Task: estimate the LDA result for Pb4SiC3 (P-6m2) (remark: doubtful: it includes the strain energy of another functional's geometry).
Answer: formation enthalpy 1.9 eV per atom

Task: estimate the r²SCAN result for scheelite-type calcium molybdate (I4₁/a, no. 88) (at 8 GPa).
Answer: average volume per atom 12 Å³ per atom
Measurements on CaMoO4 (I41/a) at ambient pressure find a volume of 12.98 Å³/atom (diffraction).

Q: What does r²SCAN give for AlNi2Cu5 (C2/m)?
A: The near-Fermi-level density of states (DOS, window half-width ≈ 0.2 eV) is 0.378 states/eV per atom.

Task: estimate the PET-OMat-S (machine-learned potential) result for PdNi₂InSb (P3m1, no. 156).
Answer: GH 41.87 GPa, Young's modulus (Voigt–Reuss–Hill average) 112.4 GPa, C11 180.7 GPa, C12 116.6 GPa, C13 73.23 GPa and C33 187.9 GPa

Task: estimate the PBEsol result for AlRu₇ (P2/m, no. 10) (on the lattice of AlCu7).
Answer: near-Fermi-level density of states (DOS, window half-width ≈ 0.2 eV) 0.856 states/eV per atom

Task: estimate the HSE06 result for CaPdGa₂Ge (I4mm, no. 107).
Answer: calculated Eg 0.0 eV

Q: What does EAM (force field) give for Co₄PtCu (Pmm2, no. 25) (remark: without LO-TO splitting)?
A: The ω_max(Γ) is 298 cm-1.

Q: What does HSEsol give for PtZn7Ag (Fmm2)?
A: The near-Fermi-level density of states (DOS, window half-width ≈ 0.2 eV) is 0.209 states/eV per atom.